First-principles data

Calculations on Ge2 Si2 Ta1 W1 (C2/m, monoclinic) with DFT-HSE06 yield a V/N of 14.7 Å³ per atom. With DFT-PBEsol, we obtain for LiNbO3-type ZnSnO3 (R3c) (remark: without LO-TO splitting) a highest phonon wavenumber at q = 0 (without LO–TO splitting) of 669 cm-1. With PBEsol+DMFT, we obtain for Cr1 La2 Mo1 O8 (C2, monoclinic) (+3% strain along [001], no Poisson relaxation) a maximum long-time d-shell magnetic moment in the paramagnetic phase of 1.848 Bohr magnetons and a maximum instantaneous local moment of a d shell of 2.241 Bohr magnetons. Calculations on Cu1 La1 Mg1 P2 (P3m1, trigonal) with DFT (LDA) yield a B0 of 88 GPa. Measurements on MoB (I41/amd) find a volume of 10.23 Å³/atom (diffraction). With vdW-DF3-opt2, we obtain for beta-MoB (Cmcm) a V/N of 10.3 Å³ per atom. With MACE-MPA-0 (machine-learned potential), we obtain for Be1 Hg4 S4 Se1 (R3m, rhombohedral) a B0 of 52 GPa. Calculations on Al3PAs2 (P63mc) (-3% uniaxial strain along [1-100]) with PET-OMAD-S+D3(BJ) (machine-learned potential) yield an average lattice thermal conductivity at 300 K of 33.52 W/m-K, a phonon thermal conductivity perpendicular to the c-axis at 300 K of 36.54 W/m-K, a lattice thermal conductivity in the c direction at 300 K of 27.49 W/m-K and an isotopically pure lattice thermal conductivity κ_pure at 300 K, averaged over x, y and z of 33.52 W/m-K. With HSE06+D3(BJ), we obtain for Se1 Te1 V4 (Imma, orthorhombic) a V/N of 15.6 Å³ per atom. Calculations on H2 I1 Rb1 (Pmmn, orthorhombic) (with the lattice vectors of CsH₂I) with r²SCAN+D3(BJ) yield a computed VBM–CBM gap of 4.93 eV. With DFT (LDA), we obtain for Cd1 Pt3 (Pm3̄m, cubic) a N(E) within ~0.2 eV of EF of 0.873 states/eV per atom and a mean magnitude of the group velocity on the Fermi surface of 4.511 10⁵ m/s. With HSEsol, we obtain for Se4 Te4 V1 W3 (Pmm2, orthorhombic) a N(E) within ~0.4 eV of EF of 0.179 states/eV per atom. With HISS, we obtain for Br2 Hg1 I2 Ti2 (C2/m, monoclinic) a computed VBM–CBM gap of 0.40 eV. Calculations on Cd3HgS3Se (R3m) with DFT (LDA) yield a directionally averaged hole effective mass (harmonic mean) of 0.113 m_e, a modulus of rigidity (Hill average) of 17.23 GPa, a VRH-averaged elastic modulus E of 47.33 GPa, a single-crystal elastic constant C11 of 91.07 GPa and a single-crystal elastic constant C12 of 50.93 GPa. Calculations on TlInS (P3m1) with DFT-PBEsol yield a highest zone-center phonon frequency of the computed cell of 212.0 cm-1 and an In₂S–Tl₂S mixing energy (P3̄m1 endmembers as reference) of -9.040 meV atom⁻¹. Calculations on Mo9 Ti2 V1 (Immm, orthorhombic) with DFT-HSE06 yield a V/N of 15.1 Å³ per atom. As measured, VZn3 (Pm-3m) has a volume of 14.24 Å³/atom (diffraction). Calculations on VZn3 (P63/mmc) with DFT-r2SCAN yield a V/N of 13.8 Å³ per atom. With SOGGA, we obtain for Al1 Pd1 Rh1 Zn1 (P4mm, tetragonal) a formation energy from the elements of -0.78 eV atom⁻¹. Experiment gives Nb0.6Pd0.4 (alloy, α-Mn type, I-43m) a density of 10.2 g/cm³. With DFT-r2SCAN, we obtain for Nb3Pd2 (I4/mmm) an a of 2.794 angstrom, a c-axis length of 21.16 angstrom, a crystal density of 9.882 g/cm^3, an average nearest-neighbor distance ⟨dNN⟩ of 2.794 angstrom, a shortest Pd–neighbor distance in the first coordination shell of 2.794 angstrom and a d_max from Pd to its first coordination shell of 2.877 angstrom. Calculations on NaLa2RbTe4 (P2/m) with MACE-MPA-0 (machine-learned potential) (remark: without LO-TO splitting) yield a highest phonon wavenumber at q = 0 (without LO–TO splitting) of 142 cm-1. Calculations on Al1 As3 Ga4 Sb2 (R3m, rhombohedral) with DFT-PBEsol yield a V/N of 25.0 Å³ per atom. With DFT-r2SCAN, we obtain for K2 Li2 O4 Th1 (C2/m, monoclinic) (-0.75% equibiaxial strain in (001)) a softest optical mode frequency at q = 0 (negative if unstable) of 90.78 cm-1, an average high-frequency dielectric constant of 3.035 and an orientationally averaged refractive index in the long-wavelength limit of 1.742. Calculations on YInGa2N4 (I-4) (-2.4% biaxial strain in the (001) plane) with DFT-PBEsol yield a computed VBM–CBM gap of 1.43 eV. With DFT-PBEsol, we obtain for Al2 Ga1 In1 N4 (P4̄2m, tetragonal) a V/N of 11.8 Å³ per atom. With DFT-HSE06, we obtain for Be2 Mg2 Se3 Te1 (R3m, rhombohedral) (+2% strain along [11̄00], no Poisson relaxation) a computed minimum direct band gap of 1.965 eV. Calculations on Ag1 Ta1 Zr1 (P4/nmm, tetragonal) with rev-vdW-DF2 yield a V/N of 19.0 Å³ per atom. When unstrained CaWO4 (scheelite, I41/a) is measured, the highest zone-centre phonon is 912 cm⁻¹ (single crystal, Raman, Ag mode). With DFT-r2SCAN, we obtain for tetragonal CaWO₄ (-2% [001] uniaxial strain) (remark: without LO-TO splitting) a highest phonon wavenumber at q = 0 (without LO–TO splitting) of 926 cm-1. Calculations on In1 S2 Y1 (R3̄m, rhombohedral) with DFT-PBEsol yield a softest optical mode frequency at q = 0 (negative if unstable) of 50.04 cm-1. Calculations on D0a TiCu₃ (-0.5% [100] uniaxial strain) with PET-OMAD-S (machine-learned potential) yield a softest optical mode frequency at q = 0 (negative if unstable) of 108.9 cm-1. Calculations on Al1 Si1 W6 (Pm3̄, cubic) with DFT-PBEsol yield a formation energy from the elements of -0.10 eV atom⁻¹. Calculations on Cs2 I4 Se1 (I4/mmm, tetragonal) (-3% equibiaxial strain in (001)) with DFT-PBEsol yield a softest optical mode frequency at q = 0 (negative if unstable) of 11.85 cm-1, an average high-frequency dielectric constant of 4.438 and an orientationally averaged refractive index in the long-wavelength limit of 2.107. With r²SCAN+D3(BJ)-ATM, we obtain for CdSnZn2Te4 (I-4) (-0.75% uniaxial strain along [001]) a V/N of 33.6 Å³ per atom. Calculations on Al2 As1 In1 Sb2 (P3m1, trigonal) with DFT-PBEsol yield a formation energy from the elements of -0.13 eV atom⁻¹.